Calculated properties

With r2SCAN, we obtain for rutile VO2 (space group P42/mnm) (-0.8% biaxial strain in the (100) plane) a magnetic moment of 0.33 μB per atom.
With PBE, we obtain for GaFe3B (space group Pm-3m, #221) (FM) a magnetic moment of 0.90 μB per atom.
Calculations on LiAgSbNi3O8 (space group R3m) with r2SCAN yield a magnetic moment of 0.21 μB per atom.
With PBEsol, we obtain for La2FeAlO6 (space group R-3) (-1.5% uniaxial strain along [0001]) (remark: doubtful) a magnetic moment of 0.23 μB per atom.
Calculations on Fe3Mn (space group P2/m, #10) with rSCAN yield a magnetic moment of 2.87 μB per atom.
With rev-vdW-DF2, we obtain for TiMnSe2Br2 (space group Pmm2, #25) a magnetic moment of 0.79 μB per atom.
With PBEsol, we obtain for TiCrCN (space group P4/mmm, #123) (ε_[100] = -1%, uniaxial) (remark: not the ground state) a magnetic moment of 0.48 μB per atom.
With PBE, we obtain for La3Co13B2 (space group P6/mmm) a magnetic moment of 0.72 μB per atom.
With PBE, we obtain for hcp gadolinium a magnetic moment of 7.68 μB per atom. Measurements on Gd (P63/mmc) find a saturation moment per atom of 7.55 μB (literature value for single crystal).
With LDA, we obtain for CrAgTe2 (space group R3m, #160) a magnetic moment of 0.76 μB per atom.
With r2SCAN+D4, we obtain for InGaCuO4 (space group R3m) (+0.75% uniaxial strain along [11-20]) a magnetic moment of 0.14 μB per atom.
With PBEsol, we obtain for an isolated sheet of CrOF a magnetic moment of 1.00 μB per atom.
With PBE+U, we obtain for NbV2TiO8 (space group Pm, #6) (ε_[001] = +3%, uniaxial) a magnetic moment of 0.24 μB per atom.
Calculations on Fe2Te3O8 (space group C2/c, #15) with r2SCAN yield a magnetic moment of 0.00 μB per atom.
Calculations on gaspéite (nickel carbonate) (ε_biax = +1% in the (0001) plane) with PBE yield a magnetic moment of 0.00 μB per atom.
Calculations on PVO4 (space group Cmmm, #65) with HSE06 (remark: not the ground state; doubtful: the k-mesh, or the interpolation on it, may be too coarse) yield a magnetic moment of 0.21 μB per atom.
Calculations on Mn3Li5Si2O10 (space group P1, #1) with PBE+U yield a magnetic moment of 0.20 μB per atom.
With r2SCAN, we obtain for BaTiGa4 (space group P6/mmm) a magnetic moment of 0.33 μB per atom.
With PBE, we obtain for CrTiSe2 (space group P-3m1, #164) (at the lattice parameters of TiCrS2) (remark: doubtful) a magnetic moment of 0.75 μB per atom.
Calculations on FeNi3 (space group R-3m, #166) (ε_biax = -1% in the (0001) plane) with PBE yield a magnetic moment of 1.06 μB per atom. Experiment gives unstrained FeNi3 (Cu3Au type, Pm-3m) a saturation moment per atom of 1.2 μB (ordered, approximate).
Calculations on CoIr (space group R-3m, #166) with AM05 (remark: not the ground state) yield a magnetic moment of 0.72 μB per atom.
With PBE, we obtain for PtNi (space group R-3m, #166) a magnetic moment of 0.52 μB per atom. When Ni0.5Pt0.5 (alloy, Fm-3m) is measured, the saturation moment per atom is 0.22 μB (average moment per atom).
Calculations on NaCrP2S7 (space group C2) (-1.2% biaxial strain in the (001) plane) with PBE0 yield a magnetic moment of 0.27 μB per atom.
Calculations on Al7Au3Gd (space group R-3c, #167) with PBEsol+U yield a magnetic moment of 0.64 μB per atom.